{"formula": "rhombohedral Ge3SiC", "sg": "R3m", "case": "-3% [0001] uniaxial strain", "xc": "GFN1-xTB (tight binding)", "V/N [A^3/atom]": 19.2}
{"formula": "orthorhombic SnGeSi2O8", "sg": "Cmm2", "case": "-3% (001) biaxial strain", "xc": "MACE-MPA-0 (machine-learned potential)", "V/N [A^3/atom]": 9.1}
{"formula": "cubic Al4AsP3", "sg": "P-43m", "xc": "LDA", "V/N [A^3/atom]": 20.5}
{"formula": "NbGe2Sb", "sg": "R3m", "xc": "LDA", "V/N [A^3/atom]": 20.2}
{"formula": "triclinic Mg4SnGeSi2N8", "sg": "P1", "case": "-2% [001] uniaxial strain", "xc": "MACE-MPA-0 (machine-learned potential)", "V/N [A^3/atom]": 12.0}
{"formula": "Au", "sg": "Fm-3m", "xc": "AM05", "V/N [A^3/atom]": 16.9, "experiment": "volume 16.96 Å³/atom (diffraction)"}
{"formula": "monoclinic Ga3AsP2O12", "sg": "C2", "case": "-0.8% (001) biaxial strain", "xc": "GGA-PBEsol", "V/N [A^3/atom]": 13.1}
{"formula": "orthorhombic Cs2O (cesium oxide)", "sg": "Pnma", "xc": "GGA-PBEsol", "V/N [A^3/atom]": 29.9, "experiment": "Cs2O (R-3m): volume 33.10 Å³/atom (diffraction)"}
{"formula": "orthorhombic Si3Ge2Sn", "sg": "Imm2", "case": "+0.5% (001) biaxial strain", "xc": "PET-OMat-S (machine-learned potential)", "V/N [A^3/atom]": 23.9}
{"formula": "BCT-zinc oxide", "xc": "PBE+D3(BJ)", "V/N [A^3/atom]": 12.6, "experiment": "ZnO (P63mc): volume 11.90 Å³/atom (293 K, diffraction)"}
{"formula": "Ta3WC4", "sg": "Pmmm", "xc": "LDA", "V/N [A^3/atom]": 10.6}
{"formula": "cubic YNb", "sg": "Pm-3m", "xc": "GGA-PBEsol", "V/N [A^3/atom]": 22.4}